Calculations on Ca2Ru2Al in Immm with r²SCAN yield a volume per atom of 20.9 Å³/atom.
Calculations on NaLi$_2$La$_7$Fe$_2$O$_{16}$ in Cm, #8 with r²SCAN yield a volume per atom of 13.0 Å³/atom.
With r²SCAN+U, we obtain for FeCrWO$_6$ in P4$_2$nm, #102 a volume per atom of 10.6 Å³/atom.
With r²SCAN, we obtain for La$_5$SiTe$_4$ in I4/m, #87 a volume per atom of 33.7 Å³/atom.
Calculations on NbSiAs in P4/nmm, #129 with r²SCAN yield a volume per atom of 16.2 Å³/atom. Experiment gives NbSiAs (P4/nmm) a volume of 16.04 Å³/atom (diffraction).
Calculations on EuLu2O4 in Pnma with r²SCAN yield a volume per atom of 13.8 Å³/atom.
With r²SCAN+rVV10, we obtain for MgSn$_2$Bi$_2$ in Cmc2$_1$, #36 a volume per atom of 29.4 Å³/atom.
Calculations on Sr$_2$Mg$_3$H$_{10}$ in C2/m, #12 with r²SCAN yield a volume per atom of 11.4 Å³/atom.
With PBEsol, we obtain for DyCoSn in Pnma a volume per atom of 19.4 Å³/atom. Experimentally, DyCoSn (Pnma) has a volume of 20.26 Å³/atom (diffraction).
With r²SCAN+rVV10, we obtain for CaZnS$_2$ in Pmn2$_1$, #31 a volume per atom of 20.9 Å³/atom.
With HSE06+D3, we obtain for ordered In$_{0.75}$Ga$_{0.25}$Sb in I$\bar{4}$2m, #121 a volume per atom of 31.8 Å³/atom.
Calculations on ordered Mg$_{0.25}$Zn$_{0.75}$Te in I$\bar{4}$2m, #121 with HSEsol yield a volume per atom of 29.2 Å³/atom.
Calculations on potassium pentafluoroaluminate (K$_2$AlF$_5$) in P4/mmm, #123 with r²SCAN+rVV10 yield a volume per atom of 15.6 Å³/atom. In experiments on K2AlF5 (P4/mmm), the volume is 16.45 Å³/atom (diffraction).
With r²SCAN+rVV10, we obtain for Ag$_2$CuAsS$_4$ in Pc, #7 a volume per atom of 20.7 Å³/atom.
Calculations on CuMg$_2$InS$_4$ in I$\bar{4}$2m, #121 with HSEsol yield a volume per atom of 21.6 Å³/atom.
Calculations on MoAlGe in Fdd2, #43 with r²SCAN yield a volume per atom of 14.9 Å³/atom.
Calculations on PtSeO$_4$ in C2/c, #15 with r²SCAN yield a volume per atom of 16.2 Å³/atom.
With optB86b-vdW, we obtain for TlSe-type In$_{0.5}$Ga$_{0.5}$Te in I4/mcm, #140 a volume per atom of 29.7 Å³/atom.
Calculations on Ag$_2$SnTe$_2$S in Cmc2$_1$, #36 with r²SCAN+rVV10 yield a volume per atom of 29.6 Å³/atom.
Calculations on ScMoO$_4$ in P$\bar{1}$, #2 (spin-restricted) with r²SCANh yield a volume per atom of 11.4 Å³/atom.
Calculations on CaMg$_2$F$_6$ in P4$_2$/mnm, #136 with r²SCAN yield a volume per atom of 12.4 Å³/atom.
With r²SCAN, we obtain for BaZrTeO$_6$ in P$\bar{3}$1c, #163 a volume per atom of 16.2 Å³/atom.
Calculations on TmHg$_5$ in Cmmm, #65 with r²SCAN yield a volume per atom of 23.3 Å³/atom.
Calculations on Rb2InGe4As7 in Cm (no spin) with r²SCAN+rVV10 yield a volume per atom of 27.5 Å³/atom.